Computed values

Task: estimate the r²SCAN result for the Au<sub>6</sub>Cu<sub>5</sub>In(001) surface (P2/m, #10) (d<sub>slab</sub> = 6.6 Å).
Answer: work function φ 4.95 eV

Q: What does vdW-DF-cx give for RbKH<sub>2</sub>I<sub>4</sub> (I422, #97)?
A: The ΔH<sub>f</sub> is -1.16 eV atom⁻¹.

Q: What does r²SCAN+rVV10 give for 4H(b)-tantalum diselenide?
A: The near-Fermi-level density of states (DOS, window half-width ≈ 0.4 eV) is 0.531 states/eV per atom.

Task: estimate the r²SCAN+rVV10 result for a neutral B vacancy in BaIr2B2 (I4/mmm) (25-atom cell, from the pure elements) (remark: doubtful: it includes the strain energy of another functional's geometry).
Answer: formation energy E<sub>f</sub> 2.13 eV

Task: estimate the rVV10 result for Ge substituting for Sb (next to 6 Se) in Sb2Se2Te (R3m) (1 in 14).
Answer: substitution energy 0.38 eV

Task: estimate the HISS result for the (100) surface of Zr2Rh2Au (P4/mbm) (7.3 Å film) (remark: doubtful: it includes the strain energy of another functional's geometry).
Answer: surface energy per unit area 2.00 J m-2

Q: What does mBEEF give for Ba<sub>2</sub>SrMg<sub>3</sub>O<sub>6</sub> (C2, #5)?
A: The average volume per atom is 16.4 Å³ per atom.

Task: estimate the GGA-PBEsol result for the Zr<sub>2</sub>Pd<sub>2</sub>AlSb(110) surface (I-42d, #122) (d<sub>slab</sub> = 11.0 Å).
Answer: ⟨d<sub>NN</sub>⟩ 2.615 angstrom, vertical distance between the film's topmost and bottommost nuclei 9.127 angstrom and minimum nearest-neighbour distance 2.543 angstrom

Q: What does DFT-LDA give for CsRbAg<sub>2</sub>Br<sub>6</sub> (I-4m2, #119)?
A: The near-Fermi-level density of states (DOS, window half-width ≈ 0.4 eV) is 0.258 states/eV per atom.

Task: estimate the DFT-LDA result for the D019 Ti<sub>3</sub>Sn(10-11) surface (P6<sub>3</sub>/mmc, #194) (d<sub>slab</sub> = 6.9 Å) (remark: doubtful: it includes the strain energy of another functional's geometry).
Answer: surface energy per unit area 2.19 J m-2

Task: estimate the GGA-PBEsol result for a (11-20) film of La3ZnN (about 11 Å thick (on the ordered crystal's own axes), with Lu for the outermost La).
Answer: ⟨d<sub>NN</sub>⟩ 2.516 angstrom, z<sub>max</sub> − z<sub>min</sub> of the atomic positions 8.910 angstrom and separation between a replacement atom and the closest atom in the rest of the thin film 2.125 angstrom

Q: What does HSE give for the Sr<sub>2</sub>PdAl(11-20) surface (R3m, #160) (d<sub>slab</sub> = 17.4 Å) (remark: doubtful: it includes the strain energy of another functional's geometry)?
A: The surface energy per unit area is 0.60 J m-2.

Task: estimate the HISS+SOC result for the Y<sub>3</sub>Sb<sub>2</sub>Se(11-20) surface (P-3m1, #164) (d<sub>slab</sub> = 6.4 Å) (remark: doubtful: it includes the strain energy of another functional's geometry).
Answer: surface energy per unit area 1.12 J m-2

Q: What does r²SCAN give for the Ga<sub>5</sub>AlP<sub>4</sub>As<sub>2</sub>(010) surface (Cm, #8) (d<sub>slab</sub> = 11.7 Å)?
A: The calculated bandgap is 1.34 eV.

Q: What does DFT-LDA give for V<sub>S</sub><sup>0</sup> (site 1 of 2) in Cd<sub>3</sub>S<sub>2</sub>Te (P3m1, #156) (24-site supercell, all Δμ = 0 relative to the elemental phases) (remark: doubtful: it includes the strain energy of another functional's geometry)?
A: The formation energy E<sub>f</sub> is 3.33 eV.

Task: estimate the MACE-MPA-0 (machine-learned potential) result for Cu<sub>3</sub>AgAl<sub>4</sub>O<sub>8</sub> (R-3m, #166).
Answer: elastic modulus C<sub>44</sub> 36.73 GPa, maximum phonon frequency at Γ (simulation cell) 698.5 cm^-1, formation energy referenced to the R-3m phases of CuAlO<sub>2</sub> and AgAlO<sub>2</sub> 15.58 meV atom⁻¹, Poisson's ratio (Voigt–Reuss–Hill average) 0.306, longitudinal wave velocity of the polycrystalline aggregate 7.077 km s⁻¹ and v<sub>t</sub> (polycrystal) 3.740 km s⁻¹

Q: What does r²SCAN give for Zr<sub>3</sub>CAs (Cmcm, #63)?
A: The near-Fermi-level density of states (DOS, window half-width ≈ 0.2 eV) is 0.389 states/eV per atom.

Q: What does mBEEF give for the strontium phosphide(10-10) surface (P-3m1, #164) (d<sub>slab</sub> = 8.8 Å) (remark: doubtful: it includes the strain energy of another functional's geometry)?
A: The surface energy per unit area is 1.05 J m-2.

Task: estimate the HSE result for Ga<sub>Zr</sub><sup>0</sup> in Zr<sub>2</sub>Pt<sub>2</sub>GaAl (P-6m2, #187) (36-site supercell, all Δμ = 0 relative to the elemental phases) (remark: doubtful: it includes the strain energy of another functional's geometry).
Answer: formation energy E<sub>f</sub> 1.40 eV

Q: What does GGA-PBEsol give for As<sub>Sn</sub> (8-fold site) in BaPtSn<sub>3</sub> (I4mm, #107) (1-in-15 replacement)?
A: The substitution energy is 0.16 eV.

Q: What does rVV10 give for UNi<sub>3</sub>Pt<sub>2</sub> (Imm2, #44)?
A: The ΔH<sub>f</sub> is -0.41 eV atom⁻¹.

Q: What does OFR2 give for Sc4SbS2 (Cmcm)?
A: The calculated bandgap is 0.00 eV.

Q: What does GGA-PBEsol give for the YTi<sub>6</sub>Sn<sub>4</sub>(10-11) surface (R-3m, #166) (d<sub>slab</sub> = 9.6 Å)?
A: The surface energy per unit area is 1.73 J m-2.

Q: What does DFT-LDA give for the MgLaAgSi<sub>2</sub>(100) surface (I-4m2, #119) (d<sub>slab</sub> = 4.2 Å)?
A: The near-Fermi-level density of states (DOS, window half-width ≈ 0.2 eV) is 0.482 states/eV per atom.

Task: estimate the GGA-PBEsol result for Y<sub>3</sub>Cu<sub>4</sub>Si<sub>2</sub> (C2/m, #12).
Answer: near-Fermi-level density of states (DOS, window half-width ≈ 0.4 eV) 0.504 states/eV per atom

Task: estimate the GGA-PBEsol result for the (10-10) surface of IrGa2 (P-62m) (18.4 Å film).
Answer: near-Fermi-level density of states (DOS, window half-width ≈ 0.2 eV) 0.375 states/eV per atom

When ZnV2O4 (I41/amd) is measured, a = 5.953, c = 8.374 Å (1.8 K, neutron powder diffraction).
Q: What does GGA-PBEsol give for ZnV2O4 (I41/amd)?
A: The a is 5.839 angstrom and the cell length c is 8.379 angstrom.

Q: What does r²SCAN+SOC give for the V<sub>3</sub>W<sub>3</sub>Mo(010) surface (P-1, #2) (d<sub>slab</sub> = 12.6 Å) (remark: doubtful: it includes the strain energy of another functional's geometry)?
A: The surface energy per unit area is 3.58 J m-2.

Q: What does HSE give for the TaAu<sub>5</sub>(10-10) surface (P-62m, #189) (d<sub>slab</sub> = 4.3 Å)?
A: The near-Fermi-level density of states (DOS, window half-width ≈ 0.2 eV) is 0.642 states/eV per atom.

Task: estimate the HSE result for the BaNiGe(010) surface (Pnma, #62) (d<sub>slab</sub> = 4.2 Å).
Answer: ionization potential 2.68 eV

As measured, bulk In2S3 (β, I41/amd) has a smallest direct gap of 2.03 eV (300 K, optical).
Task: estimate the HSE result for the indium(III) sulfide(110) surface (Imm2, #44) (d<sub>slab</sub> = 11.2 Å).
Answer: calculated minimum direct band gap 2.835 eV

Task: estimate the HSE result for the (001) surface of Ta5Ru6Pt (Immm) (6.3 Å film).
Answer: calculated bandgap 0.00 eV